Calculated properties

Calculations on ordered Cd0.4Mg0.6S0.4Te0.6 (R3m) (+2% equibiaxial strain in (0001)) with DFT (r2SCAN) yield a total energy per atom referenced to zero strain of 5.696 meV/atom and a mean in-plane stress σ_∥ (positive = tensile) of 1.490 GPa.
Calculations on HgTe (P42/mnm) (+0.5% biaxial strain in the (001) plane) with Stillinger-Weber (force field) yield an atomic volume of 37 A^3/atom. In experiments on unstrained HgTe (F-43m), the volume is 33.50 Å³/atom (diffraction).